r2SCAN meta-GGA predicts that Na2MnO2 (C2/c) has an energy of formation of -1.63 eV/atom.
r2SCAN meta-GGA predicts that Hf5ZnSb3 (P6_3/mcm) has a net moment of 0.00 μB/atom.
HSE06 hybrid DFT gives olivine-type CaMgGeO4 a calculated least direct gap of 5.59 eV, a density of 3.71 g/cm³ and an energy above competing phases of -6 meV/atom.
r2SCAN meta-GGA gives Ti2MoIn (P4/mmm) a bulk modulus of 137 GPa.
r2SCAN, averaged at 300 K, over all directions predicts that Ba2Sn3O8 (C2/m) has a mean hole mass of 2.70 mₑ.
RPBE predicts that the (111) surface of UNi4Cu (F-43m) has an adsorption energy of H by RPBE of -0.59 eV, an adsorption energy of CH3 by RPBE of 0.43 eV and an adsorption energy of H less that of CH3 by RPBE of -1.02 eV.
RPBE gives a (001) slab of InSbTe3 (P2_1/m) an adsorption energy of H by RPBE of 0.99 eV.
r2SCAN+rVV10 predicts that MoF3 (R-3c) has a volume of 13.4 Å³/atom. Measurements on it find a volume of 14.10 Å³/atom (diffraction).
r2SCANh gives Cu16Cd8Si7CSe24S8 (Cm) an energy of formation of -0.50 eV/atom.
HSE06 hybrid DFT gives pre-perovskite PbTiO3 (I4/m) a calculated least direct gap of 3.51 eV and a calculated band gap with spin-orbit coupling of 3.46 eV.
the study of adsorption in HSE06+D4 (starting from r2SCAN's structures) gives the (100) surface of BaSrTi2O6 (I4mm) an adsorption energy of F by HSE06+D4 of 0.462 eV.
r2SCAN meta-GGA gives Ti4As3 (I-43d) an energy of formation of -0.99 eV/atom.
HSE06 hybrid DFT predicts that RbTa(PO4)2 (C2/m) has a calculated band gap of 5.12 eV.
DD-r2SCANH with spin-orbit coupling gives KLaSiO4 (Pnma) an excess of the least direct gap over the band gap by DD-r2SCANH of 0.01 eV.
r2SCAN meta-GGA predicts that Mg17AuAl11 (Cm) has an energy of formation of -0.07 eV/atom.
r2SCAN+rVV10 gives Ca4Sb2Te (Fd-3m) a volume of 39.7 Å³/atom.
r2SCAN meta-GGA predicts that Sc5Sn3 (P63/mcm) has a shear modulus of 56 GPa and a Young's modulus of 136 GPa.
r2SCAN meta-GGA gives hexagonal Mn5Si3 (P6_3/mcm) a largest atomic moment of 3.26 μB, a magnetisation of 1.62 T, a size of the spin polarisation at Fermi level of 8 % and a lead of parallel spins over the best other order of 89 meV per magnetic atom. Experiment gives it an ordered moment of 2.3 μB (for Mn, the largest of the sites' moments).
r2SCAN meta-GGA gives ReTeSe (P-1) a shear modulus of 24 GPa and a Young's modulus of 59 GPa.
DFT-LDA gives Zr5NbC6 (C2/m) a calculated band gap of 0.00 eV.
r2SCAN meta-GGA predicts that EuAg4Ga (P-6m2) has a density of 8.67 g/cm³, an energy above competing phases of 40 meV/atom, a cohesive energy of 2.96 eV/atom and a states at Fermi level of 0.40 per eV per atom.
DFT (PBEsol) predicts that TaNiGe (Pnma) has a volume of 13.8 Å³/atom.
HSE06 hybrid DFT gives InGeSe3 (P-31m) a calculated least direct gap of 1.84 eV.
r2SCAN+rVV10 gives PrLuSe3 (Pnma) a shear modulus of 31 GPa and a Young's modulus of 79 GPa.
r2SCAN meta-GGA predicts that Cd15Be8ZrO24 (P1) has a shear modulus of 41 GPa and a Young's modulus of 111 GPa.
r2SCAN meta-GGA gives Au5Sn2 (C2/m) an energy of formation of -0.04 eV/atom.
r2SCAN meta-GGA gives Hf2CuGe2 (C2/m) a volume of 16.7 Å³/atom.
the RPA on formation and cohesion (on r2SCAN's orbitals) predicts that Zr2PdGa3 (Cm) has a cohesive energy by the RPA of 4.65 eV per atom.
r2SCAN meta-GGA predicts that a (103) slab of Ba2BiF2 (I4/mmm) has an adsorption energy of whole H2 in r2SCAN of -0.08 eV.
r2SCAN meta-GGA predicts that a (100) slab of Cu2Ge3O8 (C2/m) has an adsorption energy of whole H2 in r2SCAN of -0.10 eV.
r2SCAN+rVV10 gives a (001) slab of SrSn3Te4 (P4/mmm) a surface energy of 0.32 J/m2.
r2SCAN+rVV10 predicts that a (110) slab of Cu3NbSe2S2 (Cmm2) has a semilocal electron affinity of 3.12 eV and a semilocal ionisation energy of 4.73 eV.